Simulation summary

Crystal & Space group & Case & expt. & Functional & Result \\
\hline
GaAlPAs & P3m1 & (11-20) surface, 3.9 Å film & - & MS2 & calculated Eg^dir 2.372 eV \\
BeZnTe2 & Cm & - & - & HISS & calculated Eg^dir 3.324 eV; hole eff. mass (directional harmonic avg.) 0.292 mₑ \\
Ca2RuH6(111) surface & Fm-3m & 8.2 Å film & - & HSE12s & calculated Eg^dir 4.070 eV \\
Fr2HgF2Cl2 & I4/mmm & - & - & HSE & calculated Eg^dir 4.744 eV; hole eff. mass (directional harmonic avg.) 1.868 mₑ \\
SrCuSF(100) surface & P4/nmm & 5.8 Å film & bulk SrCuSF (P4/nmm): band gap = 3.1 eV & HSE & calculated Eg^dir 2.235 eV \\
ScBi2S4Cl(010) surface & C2/m & 7.8 Å film & - & HSE & calculated Eg^dir 2.650 eV \\
AgAlS2(100) surface & Pna21 & 9.9 Å film & bulk AgAlS2 (I-42d): band gap = 3.13 eV (single crystal, room-temperature gap) & OFR2 & calculated Eg^dir 1.960 eV \\
HfSn2GeO8(100) surface & Cmmm & 9.9 Å film & - & optB86b-vdW & calculated Eg^dir 1.248 eV \\